DFT results

| crystal | symmetry | case | theory | remark | result | measured |
|---|---|---|---|---|---|---|
| BP | P6̄m2 | - | HSE03 | - | density of states within about 0.2 eV of the Fermi level 0.260 states/eV per atom; mean Fermi velocity 17.20 10⁵ m/s | - |
| SnPtS2Te2 | P3m1 | +2% biaxial strain in the (0001) plane, other dimensions held | rVV10 | doubtful: it relaxed to a cell whose proportions differ from the given one's by over 8% | density of states within about 0.2 eV of the Fermi level 0.403 states/eV per atom; energy relative to the unstrained cell 8.064 meV/atom; mean in-plane stress, positive in tension 2.483 GPa | - |
| GaY₃Se₂ | Immm | - | MS-B86bl | - | density of states within about 0.2 eV of the Fermi level 0.213 states/eV per atom | - |
| C54 TiSi₂ | Fddd | biaxially strained by -1% in the (010) plane | GGA-PBEsol | - | density of states within about 0.2 eV of the Fermi level 0.358 states/eV per atom; Drude plasma energy (mean over directions) 5.174 eV; resistivity times mean free path, ρλ (mean over directions) 12.18 10⁻¹⁶ Ω m²; energy relative to the unstrained cell 4.078 meV/atom; mean in-plane stress, positive in tension -4.918 GPa | unstrained TiSi2 (Fddd): plasma energy 4.2 eV (Drude fit to optical constants) |
| PdPtTi₂ | Cmmm | - | vdW-DF-cx | - | density of states within about 0.2 eV of the Fermi level 1.122 states/eV per atom; mean Fermi velocity 3.721 10⁵ m/s | - |
| 3R-NbSe₂ | R3m | - | GFN1-xTB (tight binding) | doubtful: it relaxed to a cell whose proportions differ from the given one's by over 8% | density of states within about 0.2 eV of the Fermi level 1.500 states/eV per atom; mean Fermi velocity 1.227 10⁵ m/s | - |
| Cu₂LaMg | Fm3̄m | biaxially strained by +1.2% in the (111) plane | LDA | - | density of states within about 0.2 eV of the Fermi level 0.735 states/eV per atom; mean Fermi velocity 4.154 10⁵ m/s; mean in-plane stress, positive in tension 0.531 GPa | - |
| MgZrRhCu | F-43m | - | r²SCAN | - | density of states within about 0.2 eV of the Fermi level 0.677 states/eV per atom; mean Fermi velocity 4.872 10⁵ m/s; Drude plasma energy (mean over directions) 5.182 eV; resistivity times mean free path, ρλ (mean over directions) 9.076 10⁻¹⁶ Ω m² | - |
| Ta₂Hf | P6/mmm | - | LDA (VWN) | - | density of states within about 0.2 eV of the Fermi level 1.363 states/eV per atom; mean Fermi velocity 3.149 10⁵ m/s | - |
| In₃SbS₂ | Immm | 0.5 GPa | r2SCAN+SOC | - | density of states within about 0.2 eV of the Fermi level 0.240 states/eV per atom | - |
| GaZnAgTi | P4mm | - | optB86b-vdW | - | density of states within about 0.2 eV of the Fermi level 0.445 states/eV per atom; mean Fermi velocity 4.517 10⁵ m/s | - |
| HgCu₂SiSe₂Te₂ | Fmm2 | - | WC | - | density of states within about 0.2 eV of the Fermi level 0.077 states/eV per atom | - |
| PtPdSn4 | P4/mmm | - | HISS | - | density of states within about 0.2 eV of the Fermi level 0.277 states/eV per atom | - |
| In₂La₃ | Immm | biaxially strained by -2.4% in the (010) plane | rMS-RPBEl | - | density of states within about 0.2 eV of the Fermi level 0.812 states/eV per atom | - |
| TiZnIn2 | P4/mmm | - | r2SCAN+rVV10 | - | density of states within about 0.2 eV of the Fermi level 0.313 states/eV per atom | - |
| IrCo₃Nb₄ | I4/mmm | - | r²SCAN | - | density of states within about 0.2 eV of the Fermi level 0.945 states/eV per atom | - |
| Hf₄CN | I4̄m2 | - | HISS | - | density of states within about 0.2 eV of the Fermi level 0.282 states/eV per atom | - |
| ZnPtBa₂ | Amm2 | lattice parameters set to Sr₂PtZn values | GGA-PBEsol | - | density of states within about 0.2 eV of the Fermi level 0.801 states/eV per atom; mean Fermi velocity 3.488 10⁵ m/s; Drude plasma energy (mean over directions) 3.583 eV; resistivity times mean free path, ρλ (mean over directions) 16.68 10⁻¹⁶ Ω m² | - |
| FeCaSrBaO₆ | F4̄3m | - | r²SCAN | - | density of states within about 0.2 eV of the Fermi level 0.366 states/eV per atom; spin polarisation near the Fermi level -99.90 %; largest spin moment on one atom 2.395 μB | - |
| AlZn₂Nb | P4/mmm | - | r²SCAN | - | density of states within about 0.2 eV of the Fermi level 0.216 states/eV per atom; mean Fermi velocity 7.126 10⁵ m/s | - |
| C5Si3 | Amm2 | - | r²SCAN | - | density of states within about 0.2 eV of the Fermi level 0.034 states/eV per atom | - |
| Sc₂SbS | R3̄m | - | r²SCAN | - | density of states within about 0.2 eV of the Fermi level 0.462 states/eV per atom; mean Fermi velocity 4.753 10⁵ m/s; Drude plasma energy (mean over directions) 3.854 eV; Drude plasma energy (in the basal plane) 4.203 eV; Drude plasma energy (along c) 3.036 eV; resistivity times mean free path, ρλ (mean over directions) 17.29 10⁻¹⁶ Ω m² | - |
| NiPtCo₂Mo₂ | P4/mmm | - | GGA-PBEsol | - | density of states within about 0.2 eV of the Fermi level 0.950 states/eV per atom | - |
| Al₂SbAs | P4/mmm | uniaxial strain ε = +2.4% along [110] | GGA-PBEsol | - | density of states within about 0.2 eV of the Fermi level 0.510 states/eV per atom; mean Fermi velocity 6.223 10⁵ m/s; uniaxial stress, positive in tension 2.904 GPa | - |
| RuTa₂ | P4/mmm | - | r²SCAN | - | density of states within about 0.2 eV of the Fermi level 0.763 states/eV per atom; Drude plasma energy (mean over directions) 3.933 eV; Drude plasma energy (in the basal plane) 4.379 eV; Drude plasma energy (along c) 2.838 eV; resistivity times mean free path, ρλ (mean over directions) 13.05 10⁻¹⁶ Ω m²; resistivity times mean free path, ρλ (in the basal plane) 10.40 10⁻¹⁶ Ω m² | - |
| NbTa₂VC₄ | Pmmm | - | LDA | - | density of states within about 0.2 eV of the Fermi level 0.410 states/eV per atom | - |
| CuNi₂Nb | I4/mmm | - | r²SCAN | - | density of states within about 0.2 eV of the Fermi level 0.842 states/eV per atom; mean Fermi velocity 1.857 10⁵ m/s; Drude plasma energy (mean over directions) 2.722 eV; Drude plasma energy (in the basal plane) 2.905 eV; Drude plasma energy (along c) 2.311 eV; resistivity times mean free path, ρλ (mean over directions) 18.77 10⁻¹⁶ Ω m² | - |
| GaMo₂C | P6̄m2 | - | mBEEF | - | density of states within about 0.2 eV of the Fermi level 0.546 states/eV per atom; mean Fermi velocity 3.949 10⁵ m/s | - |
| Pt₂SrB₂C | I4/mmm | - | AM05 | - | density of states within about 0.2 eV of the Fermi level 0.145 states/eV per atom | - |
| CuZn₂Pd₅ | I4/mmm | lattice parameters set to Pd₅Au₂Cu values | HSE12 | doubtful | density of states within about 0.2 eV of the Fermi level 0.410 states/eV per atom | - |
| AgAuNiSr | R3m | - | HSE12 | - | density of states within about 0.2 eV of the Fermi level 0.327 states/eV per atom; mean Fermi velocity 8.022 10⁵ m/s | - |
| ZrCu₂P₂ | P3̄m1 | - | LDA | - | density of states within about 0.2 eV of the Fermi level 0.141 states/eV per atom | - |